First-principles data

crystal; symmetry; system; theory; remark; ω_max(Γ) [cm^-1]; experimental value
Mo3 O12 W1; Cm; at 4 GPa; r2SCAN; without LO-TO splitting; 1052; -
Sc2HfTe4; Cmmm; +2% biaxial strain in the (001) plane; rev-vdW-DF2; without LO-TO splitting; 211; -
tetragonal perovskite BaTiO3; -; (110) in-plane biaxial strain of -2.4%, no out-of-plane cell relaxation; SOGGA; without LO-TO splitting; 514; unstrained BaTiO3 (P4mm): highest zone-centre phonon 519 cm⁻¹ (polycrystal, Raman)
Sr4CdSnP2As2; Pm; -; MACE-MPA-0 (machine-learned potential); without LO-TO splitting; 305; -
Rh1 V1; Cmmm; -; HSE06; without LO-TO splitting; 367; -
Ni2 O7 Pb1 Sn2; I4/mmm; -; HSE06; "not the ground state; without LO-TO splitting"; 791; -
L12 CrPt3; Pm-3m; (001)-plane biaxial strain: -1.5%; PBEsol; without LO-TO splitting; 218; -
Mg4PtCu; I422; -; PET-OMat-S (machine-learned potential); without LO-TO splitting; 273; -